First-principles data

| crystal | symmetry | system | method | result | experiment |
|---|---|---|---|---|---|
| ScAu2In | - | (110) film, about 7 Å thick, with Ag for the outermost Au | LDA | calculated E_g 0.00 eV | - |
| BaPt2S3 | P41212 | - | RPBE | calculated max. energy gap near E_F 0.977 eV; calculated gap between the highest occupied and lowest unoccupied levels 0.977 eV | - |
| lithium antimonide Li3Sb | Fm-3m | (110) slab, d_slab = 11.5 Å | PBEsol | surface formation energy 0.63 J m-2 | - |
| (001) clinoenstatite-type MgGeO3 surface | - | d_slab = 5.1 Å | HSE06@PBE | calculated E_g 4.59 eV | bulk MgGeO3 (Pbca): optical gap 5.68 eV (polycrystal, 295 K, diffuse reflectance) |